DFT results

formula; symmetry; system; theory; remark; result; measured
FeCo3B2; Fmm2; -; PET-OMat-S (machine-learned potential); -; bulk modulus B 251 GPa; -
Ta₃Mo₂WN₆; P3; -; rVV10; doubtful: the average over energy may be far from the value at the Fermi level itself, and can even change the other way; electronic density of states near the Fermi level (within about 0.4 eV) 0.470 states/eV per atom; -
zinc-blende GaSb; F4̄3m; -; GGA-PBE; -; E_form -0.16 eV atom⁻¹; formation enthalpy -43.9 kJ/mol, or -0.227 eV/atom (zincblende, 300 K)
TiTaAl₄; Amm2; Ga_Al defect (site 2 of 4), substitution level 1/24; GGA-PBE; -; electronic density of states near the Fermi level (within about 0.4 eV) 0.419 states/eV per atom; -
SnGeBi₄Te₈; Cm; -; rev-vdW-DF2; -; V/N 33.4 Å^3/atom; -
1T-TiSe₂; -; -; LDA; -; V/N 19.7 Å^3/atom; volume 21.80 Å³/atom (diffraction)
HfN; I4/mmm; neutral V_Hf defect, biaxial ε∥ = +0.75% on (001), 32 atoms/cell; GGA-PBE; -; electronic density of states near the Fermi level (within about 0.4 eV) 0.297 states/eV per atom; -
MoReS₄; C2/m; sheet, N = 2 layers; r2SCAN+D3(BJ); -; electron work function 4.52 eV; -